compound; symmetry; functional; volume [Å³ per atom]; expt.
CaWO4; I41/a; DFT-HSE06; 13; volume = 13.02 Å³/atom (298 K, diffraction)
iron phosphorus trisulfide; C2/m; r2SCAN0; 21; volume = 19.73 Å³/atom (diffraction)
K₂ZnSn₂Se₆; P4/ncc; DFT-HSE06; 32; volume = 29.55 Å³/atom (293 K, diffraction)
NaAsSe₂; Pbca; PBE0; 27; volume = 26.13 Å³/atom (diffraction)
vanadium(III) chloride; R3̄; HSE06+D3; 23; volume = 22.62 Å³/atom (diffraction)
Na₂CdGe₂S₆; Cc; vdW-DF3-opt2; 24; volume = 23.93 Å³/atom (293 K, diffraction)
delafossite copper aluminum oxide; R3̄m; r2SCANh; 10; volume = 10.04 Å³/atom (diffraction)
hexagonal perovskite Ba₅Ta₄O₁₅; -; PBE0; 14; volume = 14.29 Å³/atom (298 K, diffraction)
bismuth tellurochloride; P6₃mc; DFT-r2SCAN; 35; -
hP12-tungsten diboride; P6₃/mmc; DFT (LDA); 9; volume = 8.91 Å³/atom (diffraction)
Li₂SO₄·H₂O; P2₁; PBE+D3; 10; volume = 10.33 Å³/atom (diffraction)
ScNi; Pm3̄m; revPBE; 16; volume = 15.94 Å³/atom (diffraction)
MoOCl2; C2/m; PBE+U; 24; -
OsSb2; Pnnm; r2SCAN+D4; 21; volume = 20.95 Å³/atom (diffraction)
Ni2Si; Pnma; AM05; 11; volume = 10.87 Å³/atom (diffraction)
half-Heusler LuPtBi; -; DFT-HSE06; 24; -